Calculated properties

silver aluminium diselenide (P3m1, no. 156), ε$_{biax}$ = -1% in the (0001) plane / PET-OMat-S (machine-learned potential) / volume per atom 21.7 Å3/atom [experiment: unstrained AgAlSe2 (I-42d): volume 23.83 Å³/atom (diffraction)]
alpha-Ti (P63/mmc), +2% uniaxial strain along [0001] / spline MEAM (force field) / volume per atom 17.6 Å3/atom [experiment: unstrained Ti (P63/mmc): volume 17.64 Å³/atom (diffraction)]
Ni$_{2}$PdIrGe$_{2}$ (P4mm, no. 99) / MS1 / volume per atom 13.0 Å3/atom
ordered Cd$_{0.25}$Zn$_{0.75}$Se$_{0.5}$Te$_{0.5}$ (R3m, no. 160), uniaxial strain ε = +2.25% along [11$\bar{2}$0] / GGA-PBEsol / volume per atom 26.7 Å3/atom
TaTiGe$_{2}$ (Pmmm, no. 47) / HISS / volume per atom 16.1 Å3/atom
AlIn$_{2}$P$_{3}$ (P3m1, no. 156) / GFN1-xTB (tight binding) / volume per atom 24.6 Å3/atom
InY$_{2}$RbS$_{4}$ (P$\bar{6}$m2, no. 187), ε$_{biax}$ = +2% in the (11$\bar{2}$0) plane / GGA-PBEsol / volume per atom 26.1 Å3/atom
NbSe2 (P63/mmc) / rev-vdW-DF2 / volume per atom 24.3 Å3/atom [experiment: volume 21.44 Å³/atom (diffraction)]
InN (F-43m), -1% uniaxial strain along [110] / WC / volume per atom 15.8 Å3/atom [experiment: unstrained InN (P63mc): volume 15.39 Å³/atom (diffraction)]
PbZrO$_{4}$ (Cmmm, no. 65) / GGA-PBEsol / volume per atom 13.4 Å3/atom
ordered Sn$_{0.2}$Ge$_{0.8}$ (Imma, no. 74), ε$_{biax}$ = -1.2% in the (100) plane / HSE / volume per atom 24.8 Å3/atom
cuprite (red copper oxide) / rigid-ion Morse (force field) / volume per atom 13.0 Å3/atom [experiment: volume 12.97 Å³/atom (diffraction)]
ordered BaSe$_{0.5}$Te$_{0.5}$ (R$\bar{3}$m, no. 166) / r²SCAN / volume per atom 40.2 Å3/atom
SnHgAg$_{2}$Se$_{4}$ (I$\bar{4}$2m, no. 121) / HSE / volume per atom 28.3 Å3/atom [experiment: SnHgAg2Se4 (Pmn21): volume 27.13 Å³/atom (diffraction)]
Ag4Al3 (Immm), -1% biaxial strain in the (001) plane / GGA-PBEsol / volume per atom 15.9 Å3/atom
Pb$_{4}$SnSeTe$_{4}$ (C2/m, no. 12), uniaxial strain ε = -1% along [001] / r²SCAN / volume per atom 33.1 Å3/atom